First-principles data

cubic Laves phase TaCr2 / r²SCAN+SOC / atomic volume 13.6 A^3/atom; vs experiment: TaCr2 (P63/mmc): volume = 14.11 Å³/atom (diffraction)
Ag2GaBSe4 [I-4] / r2SCAN / Hill-averaged shear modulus GH 14.78 GPa / polycrystalline Young's modulus (Hill) 41.30 GPa / second-order elastic constant C11 93.58 GPa / second-order elastic constant C12 56.45 GPa / second-order elastic constant C13 57.04 GPa / second-order elastic constant C33 76.19 GPa
TaAl [P2_1/m] / PBEsol / electron-phonon coupling strength λ 0.579 / electron MFP at 300 K 6.639 nm
CaYPt2 [P4/mmm], +0.75% strain applied along the [001] axis / LDA / density of states within about 0.2 eV of the Fermi energy 0.408 states/eV per atom / strain-induced change in total energy 0.350 meV atom⁻¹ / uniaxial stress (tension positive) 0.611 GPa
L12 TiRh3, -1.5% strain applied along the [111] axis / BEEF-vdW (remark: without LO-TO splitting) / highest phonon wavenumber at q = 0 (without LO–TO splitting) 226 cm^-1
LiZnP (lithium zinc phosphide) [P4/nmm] / PBEsol (remark: without LO-TO splitting) / highest phonon wavenumber at q = 0 (without LO–TO splitting) 370 cm^-1; vs experiment: LiZnP (F-43m): highest zone-centre phonon = 363 cm⁻¹ (Raman scattering)
Cu5In [C2/m] / HSE06 / ΔEf -0.02 eV atom⁻¹
Sr3Co2O6 [I4/mmm] / PBEsol / ΔEf -2.05 eV atom⁻¹
BaSbAuTe3 [P2_1/m] / PBEsol (remark: doubtful: the gap is so narrow that the bands may be inverted) / directional harmonic mean hole mass ⟨1/mh*⟩⁻¹ 0.836 m_e
ordered Hf0.25Zr0.75O2 [P2/m] / GAM / ΔEf -2.99 eV atom⁻¹
BaSr2Ga3 [P-1] / PBEsol / atomic volume 34.3 A^3/atom
Mg2ScCu [P4mm] / SCAN+rVV10 (remark: doubtful: it includes the strain energy of another functional's geometry) / ΔEf -0.15 eV atom⁻¹
HgInSbSe [R3m] / HSE06 / calculated band gap 0.00 eV
ordered Sc2In0.5Al0.5 [P-6m2] / r2SCAN / cell length a 4.961 Å / c 6.241 Å / calculated density 4.014 g/cm³ / average nearest-neighbor distance ⟨dNN⟩ 2.922 Å
BaCaOS [P6_3mc] / PBEsol+D3(BJ) / calculated direct gap Eg,dir 3.620 eV
Cr3Si-type Mo3Al / r2SCAN / lowest optical phonon frequency at Γ (imaginary shown as negative) 163.0 cm^-1
FeCo2Ga [Fm-3m], +2.4% biaxial strain in the (001) plane, other dimensions held / PET-OMat-S (machine-learned potential) / lowest optical phonon frequency at Γ (imaginary shown as negative) 183.4 cm^-1
ordered Rb0.5K0.5AuSe0.5S0.5 [Amm2] / r2SCAN (remark: without LO-TO splitting) / highest phonon wavenumber at q = 0 (without LO–TO splitting) 321 cm^-1
Al5P3Se3 [Pmm2] / HSEsol / directional harmonic mean hole mass ⟨1/mh*⟩⁻¹ 0.733 m_e / Hill-averaged shear modulus GH 33.60 GPa / polycrystalline Young's modulus (Hill) 85.20 GPa / highest phonon frequency at q = 0 for the cell used in the calculation 468.5 cm^-1 / Poisson's ratio from the Hill-averaged bulk and shear moduli 0.268 / longitudinal wave velocity of the polycrystalline aggregate 5.772 km/s
Ti5Ag3 [P-4m2] / r²SCAN+SOC / density of states within about 0.2 eV of the Fermi energy 0.977 states/eV per atom / max. atomic spin moment ms 1.146 μ_B / maximum magnitude of the site-projected orbital moment 0.015 μ_B
Ga5Al3As8 [R3m] / HSE06 / calculated band gap 1.63 eV
WSe3 (tungsten triselenide) [P2_1/c] / PET-MAD-S 1.6 (machine-learned potential) (remark: doubtful) / Hill-averaged shear modulus GH 49.50 GPa / polycrystalline Young's modulus (Hill) 118.5 GPa / Poisson's ratio from the Hill-averaged bulk and shear moduli 0.197 / longitudinal wave velocity of the polycrystalline aggregate 4.120 km/s / transverse elastic wave velocity in the polycrystal 2.531 km/s / Debye temperature from elastic constants 294.1 K
LaHf2Hg3In6 [C2/m] / PBEsol (remark: without LO-TO splitting) / highest phonon wavenumber at q = 0 (without LO–TO splitting) 186 cm^-1
Na2ThAs2 [P-3m1], with the lattice vectors of Na2ThP2 / r2SCAN / static dielectric constant κ 18.2